DFT results

- Zr2Cd3 (001) surface in I4/mmm: DFT (r2SCAN) work function 3.65 eV
- MgGaCrO4 in Imma: DFT (r2SCAN) formation energy -2.50 eV/atom
- K2Li3MnO4 in P4_2/nnm: r2SCAN+U calculated least direct gap 1.69 eV
- Ba3SrC6 in P2_1: r2SCAN+rVV10 net magnetic moment 0.00 μB/atom
- wurtzite InAs in P63mc: DFT (r2SCAN) volume 28.5 Å³/atom; vs experiment: InAs (F-43m): volume = 27.79 Å³/atom (diffraction)
- CsRh8Zn2Ga2As3 in P4/mmm: DFT (r2SCAN) volume 17.2 Å³/atom
- LaYS2F2 in P63mc: r2SCAN+rVV10 formation energy -3.35 eV/atom
- NaCu2VO4 in C2/c: hybrid DFT (HSE06) calculated band gap 2.44 eV